1T-SnSSe, pressurized to 0.5 GPa / PBE0@PBE / calculated band gap: 2.1 eV; vs expt.: SnSSe (alloy, P-3m1): band gap = 1.59 eV (nanostructure, diffuse reflectance)